{"formula": "KSnAs3O6", "sg": "R3", "xc": "r²SCAN", "volume [Å³ per atom]": 23.7}
{"formula": "Cs2AgCl4", "sg": "I4/mmm", "xc": "r2SCAN+rVV10", "volume [Å³ per atom]": 31.4}
{"formula": "MoH2", "sg": "P6_3mc", "xc": "r²SCAN", "mass density [g/cc]": 7.82, "energy above the lowest-energy combination of other phases [meV atom⁻¹]": 61, "cohesion energy [eV atom⁻¹]": 3.36, "electronic density of states at the Fermi level N(EF) [per eV per atom]": 0.27}
{"formula": "Mg2BeP2", "sg": "P3m1", "xc": "an independent-particle absorption spectrum (r2SCAN, shifted to HSE06's gap)", "independent-particle electronic dielectric constant": 8.06, "long-wavelength birefringence in the independent-particle approximation": 0.213, "independent-particle refractive index in the long-wavelength limit": 2.84, "difference in optical absorption threshold between polarizations [eV]": 0.03, "theoretical absorption onset offset E_onset − Eg [eV]": 1.40}
{"formula": "BaMgGeBi", "sg": "I4/mmm", "xc": "r2SCAN+rVV10", "ωp,mid/ωp,max (principal values)": 1}
{"formula": "Si2B3P3", "sg": "R3m", "xc": "DFT-LDA", "TD-DFT optical penetration depth δp at λ = 30.4 nm [nm]": 127.2, "TD-DFT optical penetration depth δp at λ = 58.4 nm [nm]": 18.8, "R(30.4 nm) from TDDFT [%]": 0.41, "R(58.4 nm) from TDDFT [%]": 23.2, "attenuation length at λ = 30.4 nm normalized to its value at λ = 58.4 nm": 6.8}
{"formula": "delafossite CuAlO2", "sg": "R-3m", "measured": "volume 10.04 Å³/atom (diffraction)", "xc": "r²SCAN", "volume [Å³ per atom]": 9.9}
{"formula": "Na5(HPO4)(PO4)", "sg": "Cm", "xc": "r²SCAN", "E_f [eV atom⁻¹]": -2.24}
{"formula": "CaSnS2", "sg": "P4/mmm", "xc": "r2SCAN+rVV10", "net spin moment [μB per atom]": 0.00}
{"formula": "KSnS", "sg": "P-3m1", "xc": "r2SCAN+rVV10", "net spin moment [μB per atom]": 0.00}
{"formula": "RbScSe2", "sg": "R-3m", "xc": "r2SCAN+rVV10", "remark": "without LO-TO splitting", "highest phonon wavenumber at q = 0 (without LO–TO splitting) [1/cm]": 278}
{"formula": "Mg2MnSbN", "sg": "P4/mmm", "case": "transition: Néel", "xc": "r2SCAN linear response", "linear-response Curie–Weiss temperature ΘCW [K]": -810, "magnon bandwidth from linear-response theory [meV]": 64, "magnon velocity vm calculated by the linear-response method [km s⁻¹]": 36.9}
{"formula": "rock-salt NdP", "xc": "PBEsol, quasi-harmonic to first order", "PBEsol mean coefficient of linear thermal expansion (CLTE) between 300 and 1000 K [ppm/°C]": 9.4, "average linear thermal expansion coefficient at 300 K (PBEsol) [ppm/°C]": 8.9, "PBEsol Grüneisen parameter γ at 300 K": 1.42}
{"formula": "ordered Mg0.5Zn0.5Ga3", "sg": "Fm-3m", "xc": "isotropic Eliashberg theory in PBEsol", "Tc (isotropic Migdal–Eliashberg) [K]": 4.6}
{"formula": "Ba2PbTiO6", "sg": "R-3m", "xc": "r²SCAN", "E_f [eV atom⁻¹]": -2.64}
{"formula": "AgSeF5", "sg": "P4", "xc": "rev-vdW-DF2", "net spin moment [μB per atom]": 0.00}